Simulation summary

Crystal & Symmetry & Case & Method & Result & expt. \\
\hline
Cs$_{2}$Sb & Pnma, #62 & - & r2SCAN & lattice parameter a 16.36 Å; unit-cell parameter b 6.464 Å; unit cell dimension c 11.22 Å; density ρ 4.339 g/cm^3; mean NN distance 3.498 Å; shortest nearest-neighbor distance 2.925 Å & a = 15.985, b = 6.319, c = 10.995 Å (diffraction, on the paper's own axes) \\
Y$_{2}$Pd$_{2}$In & P4/mbm, #127 & Cd-on-Pd substitution, 1 in 12 & r2SCAN & lattice parameter a 7.771 Å; unit cell dimension c 3.688 Å; average bond length at the dopant site (9 nearest neighbors) 3.044 Å; atomic volume change ΔΩ/Ω$_{0}$ 1.337 % & - \\
Zr$_{6}$CoSn$_{2}$ & P-62m, #189 & Na-on-Zr substitution (13-fold site), 1 in 18 & r2SCAN & lattice parameter a 7.992 Å; unit cell dimension c 3.499 Å; average bond length at the dopant site (13 nearest neighbors) 3.266 Å; atomic volume change ΔΩ/Ω$_{0}$ 0.627 % & - \\
zinc-blende AlAs & F-43m & Fe substituting for Al, 1 in 27 & r2SCAN & lattice parameter a 5.677 Å; average bond length at the dopant site (4 nearest neighbors) 2.443 Å; atomic volume change ΔΩ/Ω$_{0}$ -0.062 % & - \\
rhombohedral Al$_{4}$C$_{3}$ & - & Sb-on-Al substitution (site 1 of 2), 1 in 28 & r2SCAN & lattice parameter a 3.354 Å; unit cell dimension c 25.00 Å; average bond length at the dopant site (4 nearest neighbors) 2.103 Å; atomic volume change ΔΩ/Ω$_{0}$ 1.473 % & - \\
tetragonal Pb$_{3}$O$_{4}$ & - & As-on-Pb substitution (6-fold site), 1 in 12 & r2SCAN & lattice parameter a 8.803 Å; unit cell dimension c 6.581 Å; average bond length at the dopant site (6 nearest neighbors) 1.867 Å; atomic volume change ΔΩ/Ω$_{0}$ -2.955 % & - \\
K$_{2}$NaInP$_{2}$ & C2/c, #15 & S-on-P substitution, 1 in 8 & PBEsol & lattice parameter a 9.300 Å; unit-cell parameter b 14.89 Å; unit cell dimension c 6.623 Å; average bond length at the dopant site (4 nearest neighbors) 2.845 Å; atomic volume change ΔΩ/Ω$_{0}$ 0.852 % & - \\
omega-Ti & - & substitutional Li (14-fold site), 11.1% Li & r2SCAN & lattice parameter a 4.542 Å; unit cell dimension c 2.811 Å; average bond length at the dopant site (14 nearest neighbors) 2.991 Å; atomic volume change ΔΩ/Ω$_{0}$ -1.634 % & - \\
BaAg$_{2}$Ga$_{3}$ & P6/mmm, #191 & - & PBEsol & lattice parameter a 5.704 Å; unit cell dimension c 4.422 Å; density ρ 7.493 g/cm^3; mean NN distance 2.846 Å; mean interatomic distance between silver and its 6 nearest neighbouring atoms 2.757 Å & - \\
RhPt$_{3}$Al$_{4}$ & R3, #146 & Pb-on-Al substitution (next to 6 Al, 5 Pt and 2 Rh), 1 in 16 & r2SCAN & lattice parameter a 6.928 Å; unit cell dimension c 8.463 Å; average bond length at the dopant site (13 nearest neighbors) 2.899 Å; atomic volume change ΔΩ/Ω$_{0}$ 2.422 % & - \\
ZrCuGaGe & P4/nmm, #129 & Li-on-Cu substitution, 1 in 8 & r2SCAN & lattice parameter a 3.829 Å; unit cell dimension c 9.040 Å; average bond length at the dopant site (12 nearest neighbors) 2.738 Å; atomic volume change ΔΩ/Ω$_{0}$ 0.229 % & - \\
MgY$_{2}$Al & P4/mmm, #123 & - & r2SCAN & lattice parameter a 5.196 Å; unit cell dimension c 3.730 Å & - \\